DFT results

formula  symmetry  case  theory  calculated largest gap near EF [eV]  calculated HOMO-LUMO gap [eV]  observed
Pb2SSe  P4/nmm  neutral Se-on-S antisite, 32-atom cell  rMS-RPBEl  0.451  0.451  undoped PbS0.5Se0.5 (alloy, Fm-3m): band gap = 0.33 eV (300 K)